{"formula": "SnSeTe", "sg": "P3m1", "xc": "rev-vdW-DF2", "N(E) within ~0.2 eV of EF [states/eV per atom]": 0.554, "mean magnitude of the group velocity on the Fermi surface [10⁵ m/s]": 7.237}
{"formula": "Ti2TaMoSi4", "sg": "Pmm2", "case": "+0.75% biaxial strain in the (001) plane", "xc": "PBE", "N(E) within ~0.2 eV of EF [states/eV per atom]": 0.473}
{"formula": "Li2FeO2", "sg": "P-3m1", "case": "on the lattice of Li2MnO2", "xc": "PBE", "N(E) within ~0.2 eV of EF [states/eV per atom]": 0.360, "near-EF spin polarization [%]": -100, "largest atomic spin magnetic moment [Bohr magnetons]": 3.544}
{"formula": "trisodium antimonide", "sg": "Pmm2", "case": "on the lattice of Ag3Sb", "xc": "AM05", "N(E) within ~0.2 eV of EF [states/eV per atom]": 0.273, "mean magnitude of the group velocity on the Fermi surface [10⁵ m/s]": 7.467}
{"formula": "Co3Ni3Cd2N2", "sg": "P-4m2", "xc": "BLYP", "N(E) within ~0.2 eV of EF [states/eV per atom]": 0.848, "near-EF spin polarization [%]": -53.02, "largest atomic spin magnetic moment [Bohr magnetons]": 1.080}
{"formula": "PdPtSn8", "sg": "C222", "xc": "r2SCAN", "N(E) within ~0.2 eV of EF [states/eV per atom]": 0.343}
{"formula": "ThRu2Si2", "sg": "I4/mmm", "xc": "PBEsol", "N(E) within ~0.2 eV of EF [states/eV per atom]": 0.494, "Hill shear modulus [GPa]": 92.71, "modulus of elasticity (Hill average) [GPa]": 237.5, "elastic stiffness constant C11 [GPa]": 292.7, "elastic stiffness constant C12 [GPa]": 161.5, "elastic stiffness constant C13 [GPa]": 112.8}
{"formula": "Ag2CuAl2", "sg": "R3m", "xc": "LAK", "N(E) within ~0.2 eV of EF [states/eV per atom]": 0.207}
{"formula": "divanadium nitride", "sg": "P4_2/mnm", "case": "on the lattice of Ti2N", "xc": "PBE", "N(E) within ~0.2 eV of EF [states/eV per atom]": 1.115, "direction-averaged Drude plasma frequency [eV]": 3.572, "ωp (basal plane) [eV]": 3.707, "bare c-axis plasma frequency ωp,c [eV]": 3.288, "directionally averaged resistivity–mean free path product [10⁻¹⁶ Ω m²]": 9.100, "resistivity–mean free path product in the basal plane [10⁻¹⁶ Ω m²]": 8.790}
{"formula": "TaFe2B4", "sg": "Immm", "xc": "LAK", "N(E) within ~0.2 eV of EF [states/eV per atom]": 0.418, "near-EF spin polarization [%]": -43.04, "largest atomic spin magnetic moment [Bohr magnetons]": 2.295}
{"formula": "VZrCN", "sg": "P4/mmm", "xc": "revTPSS", "remark": "doubtful", "N(E) within ~0.2 eV of EF [states/eV per atom]": 0.603, "mean magnitude of the group velocity on the Fermi surface [10⁵ m/s]": 4.453}
{"formula": "B2 ScCu", "xc": "PBE", "N(E) within ~0.2 eV of EF [states/eV per atom]": 0.700, "mean magnitude of the group velocity on the Fermi surface [10⁵ m/s]": 4.811, "Hill shear modulus [GPa]": 40.29, "modulus of elasticity (Hill average) [GPa]": 105.0, "elastic stiffness constant C11 [GPa]": 129.5, "elastic stiffness constant C12 [GPa]": 68.63}
{"formula": "hexagonal FeGe", "sg": "P6/mmm", "xc": "LDA", "N(E) within ~0.2 eV of EF [states/eV per atom]": 0.765, "near-EF spin polarization [%]": -55.79, "largest atomic spin magnetic moment [Bohr magnetons]": 1.379, "lab value": "ordered moment = 1.7 μB (for Fe, roughly)"}
{"formula": "CrFeB8", "sg": "C2/m", "xc": "r2SCAN", "N(E) within ~0.2 eV of EF [states/eV per atom]": 0.092}
{"formula": "anti-NiAs-type niobium(III) nitride", "case": "started as P63/mmc", "xc": "r2SCAN", "N(E) within ~0.2 eV of EF [states/eV per atom]": 0.182, "mean magnitude of the group velocity on the Fermi surface [10⁵ m/s]": 4.625}
{"formula": "Ni2CoPd", "sg": "P-6m2", "xc": "rSCAN", "N(E) within ~0.2 eV of EF [states/eV per atom]": 1.080, "mean magnitude of the group velocity on the Fermi surface [10⁵ m/s]": 3.180, "near-EF spin polarization [%]": -70.01, "largest atomic spin magnetic moment [Bohr magnetons]": 2.038}
{"formula": "Co2HfSi2", "sg": "I4/mmm", "case": "-0.8% biaxial strain in the (001) plane", "xc": "PBEsol", "N(E) within ~0.2 eV of EF [states/eV per atom]": 0.466, "E_strained − E_unstrained [meV atom⁻¹]": 1.955, "half-trace of the in-plane stress tensor (compression negative) [GPa]": -3.067}
{"formula": "ordered HfSe1.5Te0.5", "sg": "P3m1", "case": "on the lattice of Pt2Se3Te", "xc": "r²SCAN+rVV10", "N(E) within ~0.2 eV of EF [states/eV per atom]": 0.189}
{"formula": "CdSnTe2", "sg": "P4mm", "xc": "SCAN", "N(E) within ~0.2 eV of EF [states/eV per atom]": 0.371}
{"formula": "LaAu3InAl", "sg": "P2/m", "xc": "RPBE", "N(E) within ~0.2 eV of EF [states/eV per atom]": 0.461}
{"formula": "TaMoS4", "case": "nanosheet", "xc": "PBE", "N(E) within ~0.2 eV of EF [states/eV per atom]": 0.437}
{"formula": "Sn2RuTaO6", "sg": "Fm-3m", "xc": "WC", "N(E) within ~0.2 eV of EF [states/eV per atom]": 0.411, "near-EF spin polarization [%]": -20.38, "largest atomic spin magnetic moment [Bohr magnetons]": 0.355}
{"formula": "TiTaNbC3", "sg": "P3m1", "xc": "vdW-DF", "N(E) within ~0.2 eV of EF [states/eV per atom]": 0.332}
{"formula": "Nb3AlN4", "sg": "P-6m2", "xc": "PBE", "N(E) within ~0.2 eV of EF [states/eV per atom]": 0.045}
{"formula": "Ti3NiSi4", "sg": "Pmm2", "case": "at 16 GPa", "xc": "PBEsol", "N(E) within ~0.2 eV of EF [states/eV per atom]": 0.618}
{"formula": "KCu4As2", "sg": "R-3m", "xc": "PBEsol", "N(E) within ~0.2 eV of EF [states/eV per atom]": 0.285}
{"formula": "InAg3Se2", "sg": "Pmmm", "xc": "LDA", "remark": "doubtful: the k-mesh, or the interpolation on it, may be too coarse", "N(E) within ~0.2 eV of EF [states/eV per atom]": 0.406}
{"formula": "gold dioxide", "sg": "Cmcm", "case": "-1.6% uniaxial strain along [100]", "xc": "PBE+D4", "N(E) within ~0.2 eV of EF [states/eV per atom]": 0.772}
{"formula": "SrNi2As2", "sg": "I4/mmm", "case": "+2% biaxial strain in the (001) plane", "xc": "PBEsol", "N(E) within ~0.2 eV of EF [states/eV per atom]": 0.564}
{"formula": "CrOsHgZn", "sg": "P4mm", "case": "at 8 GPa", "xc": "LAK", "N(E) within ~0.2 eV of EF [states/eV per atom]": 0.642, "mean magnitude of the group velocity on the Fermi surface [10⁵ m/s]": 3.308, "near-EF spin polarization [%]": 67.72, "largest atomic spin magnetic moment [Bohr magnetons]": 3.509}
{"formula": "TeP2", "sg": "P6_3/mmc", "xc": "RPBE", "N(E) within ~0.2 eV of EF [states/eV per atom]": 0.586}
{"formula": "gold", "xc": "r2SCAN", "N(E) within ~0.2 eV of EF [states/eV per atom]": 0.271, "mean magnitude of the group velocity on the Fermi surface [10⁵ m/s]": 14.22}